DFT results

Within LDA, TeSe (P3221, trigonal) (+0.8% isotropic strain within the (0001) plane) is found to have a calculated direct gap Eg,dir of 0.202 eV. Experiment gives unstrained Se0.5Te0.5 (alloy, P3121) an optical gap of 0.75 eV (approximate, nominal composition, optical absorption).
lanthanum titanium trioxide (P-3m1, trigonal) was studied in SevenNet-0 (machine-learned potential), where its V/N equals 13.2 Å³ per atom. As measured, LaTiO3 (Pm-3m) has a volume of 12.05 Å³/atom (diffraction).
Within PBE+D3(BJ), WMo2ReS8 (P3m1, trigonal) is found to have a magnetic moment of 0.03 Bohr magnetons per atom.
Cd2Hg2S2TeSe (Pm, monoclinic) (ε_[001] = +1.6%, uniaxial) was studied in PBE, where its strain-induced change in total energy equals 0.915 meV per atom and its σ (uniaxial, tension positive) equals 0.664 GPa.
Within PBE, ErAuAl (F-43m, cubic) is found to have a magnetic moment of 0.88 Bohr magnetons per atom.
Within r2SCAN, LaYAlGaO6 (R3, rhombohedral) (+1.5% isotropic strain within the (0001) plane) is found to have a hole effective mass (harmonic mean over directions) of 1.161 m0.
Sn2GeSiO8 (Pmmm, orthorhombic) (ε_[100] = -1.6%, uniaxial) was studied in rigid-ion Morse (force field), where its V/N equals 10.4 Å³ per atom.
elemental silicon (I4/mmm, tetragonal) (input structure in space group I4/mmm) was studied in PBE, where its V/N equals 14.6 Å³ per atom. Experiment gives Si (Fd-3m) a volume of 20.02 Å³/atom (298 K, diffraction).
YAl2N3 (P-3m1, trigonal) (fixed YSc2N3 cell) was studied in rSCAN, where its calculated Eg equals 1.45 eV.
Within PET-OMat-S (machine-learned potential), ScTlMo2O8 (P-3m1, trigonal) is found to have a V/N of 19.1 Å³ per atom.
FeZnTe2 (P-4m2) was studied in WC (remark: doubtful), where its density of states within about 0.4 eV of the Fermi energy equals 0.686 states/eV per atom.
ZrTiSe4 (P2/m, monoclinic) (+3% isotropic strain within the (100) plane) was studied in LDA, where its V/N equals 22.8 Å³ per atom. In the lab, unstrained ZrTiSe4 (P2/m) shows a volume of 23.13 Å³/atom (diffraction).